Benchmark for Ga4SnS7 (Pc)

Volume: calculated: HSE06+D3 22.27 Å³/atom; hybrid DFT (HSE06) 23.82 Å³/atom; optB88-vdW 23.57 Å³/atom; DFT (PBE) 24.4 Å³/atom; OFR2 22.98 Å³/atom; DFT (PBEsol) 22.76 Å³/atom; DFT (r2SCAN) 23.48 Å³/atom; r2SCAN+D3 22.9 Å³/atom; DFT (LDA) 21.81 Å³/atom; RPBE 25.98 Å³/atom; AM05 23.44 Å³/atom; PBE0 23.75 Å³/atom; BLYP 26.31 Å³/atom; r2SCAN0 23.27 Å³/atom | expt.: 22.91 Å³/atom (293 K, diffraction)
Band gap: calculated: DFT (LDA) 2.27 eV; DFT (PBEsol) 2.24 eV; hybrid DFT (HSE06) 3.24 eV; rVV10 2.10 eV; PBE0 3.89 eV; DFT (r2SCAN) 2.70 eV; DFT (PBE) 2.17 eV; LC-ωPBE, on the r2SCAN structure 8.06 eV; HSE06, on the r2SCAN structure 3.24 eV; DD-RSH-CAM with spin-orbit coupling, on the r2SCAN structure 3.77 eV; vdW-DF-cx 2.32 eV; r2SCAN+D4 2.77 eV; PBEsol-1/2, on the r2SCAN structure 3.22 eV; vdW-DF3-opt2 2.24 eV | expt.: 3.1 eV
Density: calculated: DFT (r2SCAN) 3.67 g/cm³; r2SCAN+rVV10 3.76 g/cm³ | expt.: 3.757 g/cm³ (monoclinic, calculated from X-ray cell)